DFT results

DFT-PBEsol gives a (110)-cut slab of ThAu2In (about 12 Å thick) an electron work function of 4.04 eV.
DFT-HSE06 gives zirconium replacing titanium (ZrTi) in TiPtSi (space group Pnma) (1 in 8) a substitution energy E_sub of -0.40 eV.
DFT-PBEsol gives ScRu2Ge2 (space group I4/mmm) an enthalpy of formation of -0.51 eV per atom.
MACE-MPA-0 (machine-learned potential) gives Hf3Zr4Sc5Co2Bi4 (space group Amm2) a bulk modulus B of 91 GPa.
DFT-HSE06 predicts that NbZnGa (100) (space group P4/nmm) (5.5 Å film) has a calculated bandgap energy of 0.00 eV.
DFT-HSE06 predicts that KLiAgVO4 (space group I-4) has a ρ_calc of 3.981 g/cm³, a mean distance to the closest neighbouring atom of 1.955 Å, a mean bond length at the Ag site for 4-fold coordination of 2.395 Å and a mean bond length at the Li site for 4-fold coordination of 2.002 Å.
DFT-HSE06 gives a neutral Mg vacancy (site 3 of 3) in Mg3GaAlN4 (space group Cc) (36-atom cell, from the pure elements) (remark: doubtful: it includes the strain energy of another functional's geometry) a formation enthalpy of 4.73 eV.
optPBE-vdW gives the (0001) surface of Ti2Pt3Zn2 (space group R-3m) (6.6 Å film) a density of states within about 0.2 eV of the Fermi energy of 0.634 states/eV per atom.
DFT-r2SCAN gives Ni2Cu (101) (space group I41/amd) (10.3 Å film) an electron work function of 4.61 eV.
In the lab, undoped CuCNS (beta, hexagonal (rhombohedral), R3m) shows a band gap of 3.6 eV (powder, UV-visible absorption). SCAN0 gives Hf substituting for Cu in beta-CuCNS (space group R3m) (1 in 8) (remark: doubtful) a calculated largest gap near EF of 1.924 eV.
rVV10 predicts that a neutral technetium interstitial (Tc_i) in CoTcCl6 (space group P-31m) (24-atom cell, from the pure elements) has a formation enthalpy of 1.05 eV.
DFT-HSE06 gives indium replacing gallium (InGa) in CaZn3Ga (space group I4mm) (1 in 5) a substitution energy E_sub of 0.32 eV.
DFT-r2SCAN gives SrMn2F6 (010) (space group C2/m) (8.1 Å film) (remark: not the ground state) a largest local spin magnetic moment μ_spin of 4.393 μ_B.
r2SCAN+SOC gives the (100) surface of Pt7Sn3 (space group C2/m) (22.8 Å film) a calculated bandgap energy of 0.00 eV.
r2SCAN+D3(BJ) predicts that a neutral selenium monovacancy (VSe) (next to 4 Mg) in Mg2Zn3SSe4 (space group R3m) (40-atom cell) has a calculated largest gap near EF of 1.735 eV and a calculated electronic gap between occupied and empty levels of 1.735 eV.
DFT-PBEsol gives HfCuZn (11-20) (space group P-6m2) (6.4 Å film) a surface energy per unit area of 1.97 J m⁻².
DFT-r2SCAN predicts that phosphorus replacing arsenic (PAs) in Ni7GaAs2 (space group I4/mmm) (1 in 10) has a substitution energy E_sub of -0.97 eV.
DFT-r2SCAN gives the (110) surface of ThNiSi (space group I41md) (7.1 Å film) a surface energy per unit area of 1.61 J m⁻².
HSE06+D3(BJ) predicts that scandium replacing zirconium (ScZr) (next to 6 S) in Hf3Zr2S6Se4 (space group P3m1) (1 in 6) (remark: doubtful: it includes the strain energy of another functional's geometry) has a substitution energy E_sub of 0.71 eV.
SCAN gives MgPt7Ge2Bi2 (space group Fmmm) a density of states within about 0.4 eV of the Fermi energy of 0.520 states/eV per atom.
DFT-HSE06 gives Cd2Zn3Se5 (11-20) (space group R3m) (8.2 Å film) a mean distance to the closest neighbouring atom of 2.459 Å, a film thickness t from the outermost nuclear positions of 6.952 Å and a minimum nearest-neighbour distance of 2.397 Å.
DFT-PBEsol gives the (100) surface of YbAu3 (space group Pmmn) (9.9 Å film) a calculated bandgap energy of 0.00 eV.
DFT-r2SCAN gives the (311) surface of La2NiGa6 (space group Fm-3m) (10.6 Å film) a calculated bandgap energy of 0.00 eV.
DFT-HSE06 predicts that Au2AgCuIn (11-20) (space group R3m) (5.9 Å film) has a calculated bandgap energy of 0.00 eV.